Calculated properties

rhombohedral La2NiTiO6(11-20) (space group R-3), film thickness 5.6 Å; r²SCAN (remark: not the ground state); calculated VBM–CBM gap 1.83 eV
KGdTe2 (space group R-3m), (11-20) surface, 8.9 Å film; HSE12; calculated VBM–CBM gap 2.33 eV
CaPtAl, (100) film, about 7 Å thick, with Sn for the outermost Al; LDA; calculated VBM–CBM gap 0.00 eV
AgAlO2 (space group Pna21), (100) surface, 10.7 Å film; HSE; calculated VBM–CBM gap 2.00 eV [observed: bulk AgAlO2 (Pna21): band gap = 2.95 eV (powder)]
Ti5WRu4 (space group P4/mmm); HSE; calculated VBM–CBM gap 0.00 eV
ZrNb2C2 (space group Immm); HSE; calculated VBM–CBM gap 0.00 eV
orthorhombic ScPdGa(001) (space group Pnma), film thickness 15.0 Å; HSE; calculated VBM–CBM gap 0.00 eV
zinc-blende AlP (space group F-43m); B3LYP+SOC; calculated VBM–CBM gap 2.97 eV [observed: band gap = 2.45 eV (300 K)]
monoclinic Co2Au10InSn3 (space group Cm); PBEsol+DMFT; calculated VBM–CBM gap 0.00 eV
AsP3 (space group Pm), sheet, 2 layers; HSE12; calculated VBM–CBM gap 2.11 eV
orthorhombic Mg2YNi(110) (space group Cmcm), film thickness 11.1 Å; TM; calculated VBM–CBM gap 0.00 eV
hexagonal Pd2Sn3(0001) (space group P63/mmc), film thickness 19.5 Å; r2SCAN+SOC; calculated VBM–CBM gap 0.00 eV
tetragonal BeZnCuGaSe4 (space group I-4); HSE; calculated VBM–CBM gap 2.38 eV
tetragonal ordered CuI0.5Cl0.5 (space group P-4m2); GGA-PBEsol; calculated VBM–CBM gap 0.70 eV
Sc5Si3 (space group I4/mcm), (101) surface, 9.5 Å film; GGA-PBEsol; calculated VBM–CBM gap 0.00 eV [observed: bulk Sc5Si3 (P63/mcm): band gap = 0 eV (metallic, no gap)]
CrB-type strontium monogermanide (space group Cmcm); HSE; calculated VBM–CBM gap 0.00 eV